hexagonal LaRh₂Ga (P6₃/mmc) / r²SCAN / bulk modulus 93 GPa
cubic LiCH₃ (I4̄3m) / r²SCAN / energy of formation -0.22 eV/atom
tetragonal Cu₅Fe₃S₆Cl₂ (P4̄m2) / r²SCAN / volume 18.4 Å³/atom
rhombohedral NaBaFeRhO₆ (R3) / r2SCAN+U / calculated band gap 0.43 eV
orthorhombic CaZnH₄ (Cmcm) / HSE / calculated band gap 4.11 eV
Th2ScH6 (Immm) / r2SCAN+rVV10 / energy of formation -0.61 eV/atom
tetragonal Ni₅Be₃ (P4/mmm) / r²SCAN / energy of formation -0.33 eV/atom
monoclinic Ca₄U₂O₉ (Cc) / r²SCAN / calculated band gap 1.83 eV
LiCuB2Se4 (I-4) / r²SCAN / calculated band gap 1.99 eV
tetragonal Pb₂HfTiO₆ (P4mm) / r2SCANh / calculated least direct gap 3.98 eV / density 9.07 g/cm³ / energy above competing phases 18 meV/atom
rhombohedral Na₃BiZnS₄ (R3m) / HSE / calculated least direct gap 2.16 eV
hexagonal CsTaS₃ (P6₃mc) / HSE / calculated band gap 1.06 eV
zinc-blende gallium phosphide / GGA-PBE / calculated band gap 1.58 eV; vs observed: band gap 2.25 eV (p-type)
monoclinic Bi₂InTe₃Cl₃ (Cm) / r2SCAN+rVV10 / net moment 0.00 μB/atom
hexagonal Lu₃PdPt₂Sn₃ (P6̄2m) / r²SCAN / shear modulus 37 GPa / Young's modulus 100 GPa
cubic double perovskite Sr₂ScTaO₆ / HSE / calculated least direct gap 4.78 eV
orthorhombic CsCuCd₂Te₃ (P222₁) / r2SCAN+rVV10 / net moment 0.00 μB/atom
orthorhombic Cs₂RhF₇ (Fmmm) / r²SCAN / density 4.33 g/cm³ / energy above competing phases 92 meV/atom / cohesive energy 3.46 eV/atom / states at Fermi level 0.87 per eV per atom
rhombohedral CsLaSe₂ (R3̄m) / HSE / net moment 0.00 μB/atom
MgMnTc2O6 (R3) / r2SCAN+U / calculated band gap 1.77 eV
tetragonal CaMn₂PN₄ (I4̄2m) / r²SCAN / density 4.41 g/cm³ / energy above competing phases 19 meV/atom / cohesive energy 4.77 eV/atom / states at Fermi level 0.15 per eV per atom
Bi7Sb (R3m) / r2SCAN+D4 / volume 35.5 Å³/atom
tetragonal Mg₂CrAsSe (P4/nmm) / r2SCAN+rVV10 / net moment 0.00 μB/atom
tetragonal Na₂MnScO₃F (P4/nmm) / r2SCAN+U / density 3.88 g/cm³ / energy above competing phases 97 meV/atom
triclinic Eu₃AuO₆ (P1̄) / r²SCAN / net moment 1.80 μB/atom
trigonal LuYCl₆ (P312) / r2SCAN0 / volume 31.7 Å³/atom
rhombohedral K₅AgP₂ (R3̄m) / HSE / calculated least direct gap 1.90 eV
rhombohedral gallium fluoride / GGA-PBE / bulk modulus 36 GPa; vs observed: bulk modulus 28 GPa (powder, angle-dispersive X-ray diffraction up to 10 GPa)
cubic Ba₂OsH₆ (Fm3̄m) / G0W0 with the Bethe-Salpeter equation (from r2SCAN) / energy of the lowest direct exciton by G0W0 and the Bethe-Salpeter equation 2.80 eV / calculated binding energy of the exciton that the optical gap counts 0.96 eV
ilmenite (iron(II) titanate) / r²SCAN / energy of formation -2.54 eV/atom; vs observed: formation enthalpy -295.55 kcal/mol (298 K)
cubic barium uranate(IV) / r²SCAN / density 7.95 g/cm³ / cohesive energy 6.57 eV/atom / states at Fermi level 0.055 per eV per atom; vs observed: density 8.25 g/cm³ (cubic perovskite)
tetragonal Eu₄Bi₂O (I4/mmm) / r²SCAN / density 8.36 g/cm³ / energy above competing phases -48 meV/atom / cohesive energy 3.99 eV/atom / states at Fermi level 0.07 per eV per atom